Simulation summary

DFT (r2SCAN) gives Hg4SSeTe2 (Fmm2, orthorhombic) a cell volume per atom of 31.6 Å³/atom.
GFN1-xTB (tight binding) predicts that NbW3S7Se (P3m1, trigonal) (under 1 GPa) has a cell volume per atom of 16.8 Å³/atom.
PET-OMat-S (machine-learned potential) gives In3GaP4 (Amm2, orthorhombic) ((001) plane strained biaxially by +0.75%) a cell volume per atom of 25.2 Å³/atom.
PET-OMat-S (machine-learned potential) gives InGaSTe (Ima2, orthorhombic) (under 4.5 GPa) a cell volume per atom of 24.3 Å³/atom.
DFT (r2SCAN) predicts that Mn4Ru8SbAs3 (Pm-3m) (-0.75% uniaxial strain along [001]) has a cell volume per atom of 13.8 Å³/atom.
EAM (force field) gives CoPt3Al12 (P4/mmm, tetragonal) a cell volume per atom of 15.3 Å³/atom.
DFT-PBEsol predicts that CdH12TeO9 (R3) (at 1.5 GPa) has a cell volume per atom of 8.8 Å³/atom.
DFT (r2SCAN) predicts that TiTa2Mo5 (I4/mmm, tetragonal) (uniaxial strain ε = -0.8% along [110]) has a cell volume per atom of 16.2 Å³/atom.
rVV10 gives C5FeSe5 (C2/c) (+2% biaxial strain in the (100) plane) a cell volume per atom of 24.7 Å³/atom.
EAM (force field) gives Mo2Ag2NiAl3 (P4mm, tetragonal) a cell volume per atom of 16.4 Å³/atom.
rVV10 predicts that C32H30O8S2 (P-1, triclinic) (under 1.5 GPa) has a cell volume per atom of 8.8 Å³/atom. As measured, C32H30O8S2 (P-1) at ambient pressure has a volume of 9.78 Å³/atom (100 K, diffraction).
DFT (r2SCAN) gives TaPd2Al (P63/mmc, hexagonal) a cell volume per atom of 16.0 Å³/atom.